{"formula": "La₃Cu₂Ga₄", "sg": "C2/m", "xc": "HSE06", "density of states within about 0.2 eV of the Fermi level [states/eV per atom]": 0.463}
{"formula": "PtMoO₄", "sg": "Pnc2", "xc": "MS-PBEl", "remark": "doubtful: the average over energy may be far from the value at the Fermi level itself, and can even change the other way", "density of states within about 0.4 eV of the Fermi level [states/eV per atom]": 0.324}
{"formula": "PbSrPBr", "sg": "R3m", "xc": "N12", "elastic constant C13 [GPa]": 10.90, "elastic constant C33 [GPa]": 21.70, "elastic constant C44 [GPa]": 8.85, "Poisson's ratio (Hill average)": 0.250, "longitudinal speed of sound in a polycrystal [km/s]": 2.641, "transverse speed of sound in a polycrystal [km/s]": 1.526}
{"formula": "Cd₂Mg₅S₄Se₃", "sg": "R3m", "xc": "PET-OMat-S (machine-learned potential)", "volume [Å³/atom]": 25.5}
{"formula": "scheelite SrWO4", "sg": "I41/a", "case": "+4.5% shear strain between [001] and [100]", "xc": "PBEsol", "energy relative to the unstrained cell [meV/atom]": 2.848, "shear stress [GPa]": 1.367}
{"formula": "AlNF", "sg": "C2/m", "case": "lattice parameters set to InNF values", "xc": "sX-LDA", "remark": "doubtful: it relaxed to a cell whose proportions differ from the given one's by over 8%", "theoretical band gap [eV]": 0.73}
{"formula": "BaVS₃", "sg": "Pm-3m", "case": "4 GPa", "xc": "rev-vdW-DF2", "density of states within about 0.2 eV of the Fermi level [states/eV per atom]": 0.515, "spin polarisation near the Fermi level [%]": 14.70}
{"formula": "MgPd₆Ga", "sg": "P4/mmm", "xc": "PBEsol", "energy of formation [eV/atom]": -0.46}
{"formula": "GaAlAs2", "sg": "P-4m2", "case": "+1.8% shear strain between [100] and [001]", "xc": "GW (G0W0@PBE)", "theoretical band gap [eV]": 1.70}
{"formula": "Ir5Zn3", "sg": "Cmmm", "xc": "MACE-MPA-0 (machine-learned potential)", "lowest optical phonon at the zone centre (negative if imaginary) [cm⁻¹]": 37.88}
{"formula": "Ag₂VPO₆", "sg": "C2/m", "case": "(100) biaxial strain, ε = +1%", "xc": "HSE06", "lattice constant a [Å]": 12.53, "lattice constant b [Å]": 6.319, "lattice constant c [Å]": 6.457, "density [g/cm³]": 5.115, "mean distance to the nearest neighbour [Å]": 1.708, "shortest distance from V to its first shell of neighbours [Å]": 1.607, "experiment": "Ag2VPO6 (C2/m): a = 12.431, b = 6.298, c = 6.3 Å (single crystal, single-crystal X-ray diffraction, on the paper's own axes)"}
{"formula": "In₃Ga₄P₆As", "sg": "R3m", "case": "(0001) biaxial strain, ε = +1%", "xc": "HSE06", "strain normal to the (0001) plane [%]": -0.477}